Simulation summary

PBE run on TiO2-II (Pbcn), (100) surface, 9.2 Å film finished: IP = 7.76 eV; vs expt.: TiO2 (phase not stated): ionisation energy 7.3 eV
PBE run on GaInAsSb (P3m1, no. 156), Ga_Sb⁰, 36-atom host supercell, chemical potentials taken from the elemental phases (remark: doubtful: it includes the strain energy of another functional's geometry) finished: energy of formation = 0.95 eV
HSE06@PBE run on KCsH₂F₄ (100) (I422, no. 97), 11.9 Å thick film (remark: doubtful: the cells may differ in a second way, such as a distortion that only some of them made, so their differences needn't come from the stated change) finished: computed minimum direct band gap = 8.491 eV
PBE run on MnK₂PI (Ima2, no. 46), P_Mn⁰, supercell of 30 atoms (remark: not the ground state) finished: computed largest Eg near the Fermi energy = 0.439 eV, computed HOMO-LUMO energy gap ΔEHL = 0.439 eV
PBEsol run on keatite (SiO₂) (P4₃2₁2, no. 96), (001)-oriented surface, 9.1 Å thick film finished: computed minimum direct band gap = 3.216 eV; vs expt.: bulk SiO2 (P42/mnm): optical gap 8.75 eV (single crystal, 290 K, optical absorption threshold)
PBE run on GaInSc₂O₆ (P3̄m1, no. 164), Va_O⁰ (next to 3 Ga and 1 Sc), 30-atom host supercell, chemical potentials taken from the elemental phases finished: energy of formation = 3.43 eV
rev-vdW-DF2 run on orthorhombic GeS (Pnma), sheet, 3 layers finished: IP = 5.10 eV; vs expt.: GeS (orthorhombic (GeS-type, Pnma)): ionisation energy 5.7 eV (photoemission)
PBE run on Al₅PAs₃Sb (Imm2, no. 44) finished: cell length a = 4.093 Å, lattice constant b = 4.094 Å, lattice parameter c = 28.89 Å
PET-OMAD-S (machine-learned potential) run on Mg3Sn (Pm-3m), (111) surface, 10.3 Å film finished: surface energy γ = 0.56 J/m2
vdW-DF run on Sn₂CoMn (Fm3̄m, no. 225), Pb_Sn, Pb doping level: 6.25% (remark: not the ground state) finished: DOS within ~0.4 eV of EF = 1.123 states/eV per atom, spin polarisation in the vicinity of the Fermi level = -43.21 %, M_tot per cell = 23.05 Bohr magnetons, highest spin magnetic moment among all atomic sites = 2.804 Bohr magnetons
PBE+D3 run on ordered In₀.₅Al₀.₅Sb (112̄0) (R3m, no. 160), 9.1 Å thick film finished: IP = 4.71 eV
rev-vdW-DF2 run on PbBr₂ (Cmce, no. 64), two-dimensional crystal, layer count 1 finished: EA = 4.40 eV
PET-MAD-S 1.6 (machine-learned potential) run on Mo₃TiGe₈ (Pm, no. 6) finished: atomic volume = 15.8 Å3/atom
PBE run on rutile WO₂ (100) (P4₂/mnm, no. 136), 5.0 Å thick film finished: avg. NN distance rNN = 1.949 Å, extent of the slab's atomic coordinates along the surface normal = 5.147 Å, minimum distance between any two atoms = 1.948 Å
r2SCAN+D3(BJ) run on Sn₅CdO₆ (Pmm2, no. 25) finished: DOS within ~0.4 eV of EF = 0.108 states/eV per atom
r2SCAN run on NiSi, (001)-oriented film, approx. thickness 9 Å, Pt instead of the outermost Ni finished: DOS within ~0.2 eV of EF = 0.292 states/eV per atom
AM05 run on Au (Im-3m) finished: DOS within ~0.4 eV of EF = 0.269 states/eV per atom
PBE+rVV10L run on ilmenite-type MgGeO₃ (R3̄, no. 148) finished: computed band gap Eg = 3.89 eV; vs expt.: MgGeO3 (Pbca): optical gap 5.68 eV (polycrystal, 295 K, diffuse reflectance)
PBE run on AlIn₄PAs₄ (Cm, no. 8), Va_In⁰ (site 3 of 4), supercell of 30 atoms finished: mean radial displacement of the defect's first coordination shell (positive outward) = -0.199 Å, maximum change in position of a host atom = 0.403 Å
r2SCAN run on CrMo₂WN₄ (P3̄m1, no. 164) finished: DOS within ~0.4 eV of EF = 0.481 states/eV per atom
PET-OMat-S (machine-learned potential) run on ordered RuGe₀.₅Si₀.₅ (001) (P2₁, no. 4), 14.3 Å thick film finished: surface energy γ = 2.03 J/m2
r2SCAN+D3(BJ) run on GaAl2PAs2 (Pm), neutral H interstitial, 24-atom cell (remark: doubtful) finished: M_tot per cell = 0.417 Bohr magnetons, highest spin magnetic moment among all atomic sites = 0.066 Bohr magnetons
PBEsol run on D019 WCo3 (P63/mmc) finished: cell length a = 5.055 Å, lattice parameter c = 4.052 Å, volumetric mass density = 13.36 g/cc, avg. NN distance rNN = 2.471 Å, minimum distance between any two atoms = 2.454 Å; vs expt.: a = 5.11, c = 4.1 Å (D019, Ni3Sn type)
PBEsol run on ordered AlP₀.₅As₀.₅ (112̄0) (P3m1, no. 156), 15.7 Å thick film finished: IP = 5.43 eV